First-principles data

InGaAl2N4 (P3m1) (+1% biaxial strain in the (11-20) plane) was studied in PBEsol, where its lattice parameter a equals 3.242 angstrom, its unit-cell parameter c equals 21.34 angstrom, its mass per unit volume equals 5.079 g cm⁻³, its avg. NN distance rNN equals 1.938 angstrom, its shortest In–X distance (X in the first shell) equals 2.077 angstrom and its first-shell In bond distance (max.) equals 2.192 angstrom. Ti2SiGe (Pmmm) (+3% biaxial strain in the (001) plane) was studied in SCAN, where its electronic density of states near the Fermi level (within about 0.2 eV) equals 0.511 states/eV per atom. CrMnTe2 (Imm2, orthorhombic) was studied in MACE-MPA-0 (machine-learned potential), where its lowest zone-centre optic mode frequency (negative when imaginary) equals 57.90 cm^-1. Experiment gives unstrained CuRhO2 (3-layer polytype, R-3m) a band gap of 1.9 eV (powder, absorption edge in diffuse reflectance). Within GW (G₀W₀@PBE), delafossite CuRhO2 (under uniaxial strain of +1.6% in the [1-100] direction) is found to have a theoretical bandgap energy of 1.43 eV. MnVP2 (P-3m1, trigonal) was studied in PBE, where its electronic density of states near the Fermi level (within about 0.2 eV) equals 0.725 states/eV per atom, its ⟨vF⟩ equals 2.520 10⁵ m/s, its DOS spin polarization near EF equals -5.27 % and its max. atomic spin moment ms equals 1.742 μ_B. Within PBEsol, Al2S3 (Cc, monoclinic) (fixed Ga2S3 cell) is found to have an orientationally averaged effective hole mass (harmonic average) of 1.403 m0. Within WC, HfZr3O8 (Pmmm, orthorhombic) (external pressure of 6 GPa) is found to have a theoretical bandgap energy of 3.35 eV. LaLuAl2O6 (P4/mmm, tetragonal) was studied in MACE-MPA-0 (machine-learned potential), where its V/N equals 10.5 Å^3/atom. CdHg2Te3 (Imm2, orthorhombic) (under biaxial strain of -2% in the (010) plane) was studied in PBEsol, where its lattice parameter a equals 4.519 angstrom, its b equals 14.08 angstrom, its unit-cell parameter c equals 6.368 angstrom, its mass per unit volume equals 7.348 g cm⁻³, its avg. NN distance rNN equals 2.795 angstrom and its shortest Te–X distance (X in the first shell) equals 2.789 angstrom. Within LDA, Pb3Si5 (C222, orthorhombic) is found to have an enthalpy of formation of 0.31 eV per atom. Within PBE, rock salt ZnO (Fm-3m, cubic) (+1.5% [110]/[001] shear strain) is found to have an avg. NN distance rNN of 2.169 angstrom, a shortest O–X distance (X in the first shell) of 2.169 angstrom and a first-shell O bond distance (max.) of 2.169 angstrom. SnGe3O8 (C2/m, monoclinic) was studied in PW91, where its theoretical bandgap energy equals 0.90 eV. Within PET-OMat-S (machine-learned potential), Li2GeTeO6 (R3) (-1.5% biaxial strain in the (11-20) plane, other dimensions held) is found to have an E_strain of 5.089 meV atom⁻¹ and an average of the two in-plane principal stresses (tension taken as positive) of -5.790 GPa. Within PBEsol, Sr3GaNbO7 (I4mm, tetragonal) (under biaxial strain of +2% in the (001) plane) is found to have a V/N of 13.7 Å^3/atom. GaAlNP (P3m1, trigonal) (external pressure of 3 GPa) was studied in PET-OMat-S (machine-learned potential), where its lowest zone-centre optic mode frequency (negative when imaginary) equals 69.01 cm^-1. Zr2CN (C2/c, monoclinic) was studied in PBE, where its enthalpy of formation equals -1.52 eV per atom. Within PBEsol, Fe2Ni2O (Cmmm, orthorhombic) (under uniaxial strain of +1.5% in the [001] direction, other dimensions fixed) is found to have an electronic density of states near the Fermi level (within about 0.2 eV) of 0.711 states/eV per atom, a DOS spin polarization near EF of -57.40 %, a max. atomic spin moment ms of 2.926 μ_B, an E_strain of 1.624 meV atom⁻¹ and a longitudinal stress in uniaxial tension (+) or compression (−) of 4.175 GPa. Ga3AlPSb3 (Cm, monoclinic) was studied in WC, where its enthalpy of formation equals -0.17 eV per atom. Within PBE, ZrTi2Nb2N5 (R3m) (+3% shear strain between [0001] and [1-100]) is found to have an electronic density of states near the Fermi level (within about 0.2 eV) of 0.401 states/eV per atom, an E_strain of 5.947 meV atom⁻¹ and a τ of 6.019 GPa. Sc3InN4 (C2/m, monoclinic) (external pressure of 6 GPa) was studied in PBE, where its first-shell Sc bond distance (max.) equals 2.272 angstrom and its volume strain εV equals -2.947 %. Cd3Zn3C2Te2 (Cmm2, orthorhombic) (under biaxial strain of +2.4% in the (001) plane) was studied in PBE (remark: doubtful), where its electronic density of states near the Fermi level (within about 0.2 eV) equals 0.220 states/eV per atom. Ga3P2Sb (I-4m2) (-4.5% biaxial strain in the (110) plane, other dimensions held) was studied in PBEsol, where its avg. NN distance rNN equals 2.350 angstrom, its shortest Ga–X distance (X in the first shell) equals 2.318 angstrom and its first-shell Ga bond distance (max.) equals 2.507 angstrom. AgGaSeTe (R3m, rhombohedral) was studied in rev-vdW-DF2, where its electronic density of states near the Fermi level (within about 0.2 eV) equals 0.680 states/eV per atom and its ⟨vF⟩ equals 4.646 10⁵ m/s. HfZrTi2Si4 (Pmmm) was studied in PBEsol, where its electronic density of states near the Fermi level (within about 0.2 eV) equals 0.552 states/eV per atom.